Calculations on Ba2MoCuN (P4/mmm) with PBEsol+SOC yield a mean density of states in a window of roughly ±0.2 eV centred on E_F of 0.711 states/eV per atom, a maximum local spin moment of 1.270 μ_B and a maximum absolute site-resolved orbital moment m_orb of 0.064 μ_B.
Calculations on Bi4O2S2TeSe (Cm) with DFT (PBEsol) yield a CBM effective mass of 0.24 m_e.
With PET-OMat-S (machine-learned potential), we obtain for indium orthovanadate-V (+1.5% biaxial strain in the (100) plane, other dimensions held) an E_strain of 5.551 meV/atom and an average in-plane stress (σ_xx + σ_yy)/2 (tensile > 0) of 4.982 GPa.
With r2SCAN+SOC, we obtain for HfZrSnS6 (R3, rhombohedral) a computed minimum vertical band gap of 1.326 eV.
Calculations on Ca4SnN4 (P-1, triclinic) with DFT (PBEsol) yield a Debye temperature from elastic constants of 432.7 K.
With PET-MAD-S 1.6 (machine-learned potential), we obtain for In4SiGeS2Te4 (Amm2, orthorhombic) (at 1.5 GPa) a cell volume per atom of 25.6 Å³ per atom.
Calculations on HfAuIn (F-43m) with MS0 yield a hole eff. mass (directional harmonic avg.) of 0.517 m_e.
Calculations on CdZn4S3Te2 (R3m, rhombohedral) (+1.5% biaxial strain in the (11-20) plane) with hybrid DFT (HSE06) yield a computed minimum vertical band gap of 1.091 eV, an E_strain of 3.621 meV/atom and an average in-plane stress (σ_xx + σ_yy)/2 (tensile > 0) of 1.563 GPa.
Calculations on WPdSi2 (P4/mmm) with HSEsol yield a computed band gap E_g of 0.00 eV.
Calculations on MgInAlTe4 (I-4, tetragonal) (-2% uniaxial strain along [100]) with DFT (PBEsol) yield an E_strain of 0.951 meV/atom and a stress along the uniaxial loading direction (positive for tension) of -0.453 GPa.
Calculations on MgHgSe2 (C2/m, monoclinic) with evGW@r2SCAN yield a computed band gap E_g of 2.22 eV.
Calculations on ZrSnS2Se2 (Cm, monoclinic) with r2SCAN+D3(BJ) yield an a-axis lattice constant of 13.62 Å, a cell length b of 3.728 Å, a c-axis length of 6.535 Å, a theoretical density of 4.833 g cm⁻³, an average nearest-neighbour interatomic distance of 2.599 Å and a conventional unit-cell parameter β of 116.5 deg.
With HISS, we obtain for ZrNiCuAl (P63mc, hexagonal) a cell volume per atom of 14.8 Å³ per atom.
Calculations on Ru4Ni2Al3Ga3 (I4/mmm, tetragonal) with DFT (r2SCAN) yield a longitudinal wave speed c_L in a polycrystal of 6.263 km/s, an aggregate shear-wave velocity V_S of 3.451 km/s and a Debye temperature from elastic constants of 488.1 K.
With DFT (PBEsol), we obtain for LaGa6Al (P4/mmm, tetragonal) (remark: doubtful: the k-mesh, or the interpolation on it, may be too coarse) a mean density of states in a window of roughly ±0.2 eV centred on E_F of 0.382 states/eV per atom.
With PET-OMat-S+D3(BJ) (machine-learned potential), we obtain for Mg3ZnSn2O8 (P-3m1) a wavenumber of the lowest-lying optical phonon at the Brillouin zone centre (negative if imaginary) of -39.50 cm⁻¹.
Calculations on ScInSe3 (P21/m, monoclinic) with DFT (r2SCAN) yield a computed band gap E_g of 1.59 eV.
Calculations on Rh3Pt (Cmmm) with DFT (r2SCAN) yield a theoretical density of 14.82 g cm⁻³, an average nearest-neighbour interatomic distance of 2.712 Å, an a-axis lattice constant of 5.423 Å, a cell length b of 7.668 Å, a c-axis length of 2.714 Å and a d_min(Rh–any atom) of 2.712 Å.
With DFT (LDA), we obtain for Ba2NiLi (R3m) a cell volume per atom of 31.7 Å³ per atom.
With DFT (r2SCAN), we obtain for LaYSe4 (C2/m, monoclinic) (remark: doubtful: the cell and its end members may not have kept one structure) an energy relative to the composition-weighted average of LaSe2 and YSe2 in their C2/m forms of 11.43 meV/atom.
Calculations on Hg2CdZnTe4 (I-4) with DFT (r2SCAN) (remark: without LO-TO splitting) yield a top zone-centre optical mode of 170 cm⁻¹.
With DFT (PBEsol), we obtain for In2Al5P7 (I-4m2, tetragonal) an elastic stiffness c13 of 62.59 GPa, an elastic stiffness c33 of 115.0 GPa, an elastic stiffness c44 of 53.22 GPa, a ν_VRH of 0.283, an empirical Vickers hardness estimate of 6.193 GPa and a longitudinal wave speed c_L in a polycrystal of 6.542 km/s.
Calculations on YCuZnAl (R3m) (on the lattice of CaCuZnAl) with DFT (r2SCAN) yield a ρ_ab (phonon-limited, 300 K) of 21.34 μΩ·cm, a c-axis electron-phonon resistivity at 300 K of 49.37 μΩ·cm, an electron-phonon coupling parameter of 0.532 and an electron mean free path at 300 K of 6.470 nm.
Calculations on InSb2 (P-3m1) with DFT (PBEsol) yield an intrinsic resistivity at 300 K of 17.4 μΩ·cm.
With RPA@r2SCAN, we obtain for zinc metagermanate (Amm2, orthorhombic) a ΔH_f of -1.77 eV/atom.
With DD-RSH-CAM, we obtain for magnesium monoxide (+0.75% uniaxial strain along [111]) a computed minimum vertical band gap of 8.404 eV. Measurements on unstrained MgO (rocksalt, Fm-3m) find a band gap of 7.67 eV (direct).
With TM, we obtain for dibismuth tetroxide (C2/c, monoclinic) a cell volume per atom of 14.1 Å³ per atom. Experiment gives it a volume of 13.98 Å³/atom (diffraction).
With DFT (PBEsol), we obtain for BeMgCd2Te4 (P-42m, tetragonal) (-0.8% biaxial strain in the (001) plane) a cell volume per atom of 30.3 Å³ per atom.
Calculations on MnAu2 (Immm, orthorhombic) (on the lattice of MnPt2) with DFT (PBEsol) yield a mean density of states in a window of roughly ±0.2 eV centred on E_F of 0.475 states/eV per atom, a mean carrier speed at the Fermi energy of 5.811 10⁵ m/s, a spin polarization ratio near the Fermi energy of -37.96 % and a maximum local spin moment of 3.588 μ_B. In experiments on unstrained MnAu2 (tetragonal, I4/mmm), the ordered moment is 3.04 μB (for Mn, 290 K).
With optB86b-vdW, we obtain for Nb6Cr (C2/m, monoclinic) (+1% uniaxial strain along [100]) a mean density of states in a window of roughly ±0.2 eV centred on E_F of 1.295 states/eV per atom.
With DFT (r2SCAN), we obtain for ZrPtPdMg (F-43m) a mean density of states in a window of roughly ±0.2 eV centred on E_F of 0.577 states/eV per atom, a mean carrier speed at the Fermi energy of 5.820 10⁵ m/s, a Drude plasma energy ħω_p averaged over directions of 5.504 eV and a ⟨ρλ⟩ (orientational average) of 9.684 10⁻¹⁶ Ω m².
Calculations on KSc2FeO6 (R-3, rhombohedral) (on the lattice of KLa2FeO6) with DFT (PBEsol) (remark: without LO-TO splitting) yield a top zone-centre optical mode of 636 cm⁻¹.